First-principles data

crystal  space group  case  method  remark  workfunction [eV]  experiment
Ta2NbP3(10-10)  P-62m, No. 189  4.9 Å thin film  r2SCAN  -  4.4  -
Ta2Ga3  -  (100) film, about 10 Å thick ({310} on the underlying cubic axes)  PBE  -  4.2  -
NbSSe  P-3m1, No. 164  two-dimensional (2D) nanosheet, 4 layers thick  LDA  -  5.9  -
hcp Zn  P63/mmc  (0001) surface, 11.6 Å film  PBE  -  4.1  work function 4.26 eV ((0001) face, photoelectric)
WMo6(001)  C2/m, No. 12  10.4 Å thin film  PBE  -  3.8  -
Cu2Sb-type MnAlGe  P4/nmm  (100) surface, 5.8 Å film  PBEsol  -  4.6  -
Ta2PdSe6  -  Cl substituting for Se (site 3 of 3) in a sheet, 8.33% Cl  PBEsol  doubtful  4.8  -
tetragonal iron telluride  P4/nmm, No. 129  two-dimensional (2D) nanosheet, 2 layers thick  PBE  -  4.2  FeTe (P4/nmm): work function 4.43 eV (film, 10 layers, (001) face, UPS)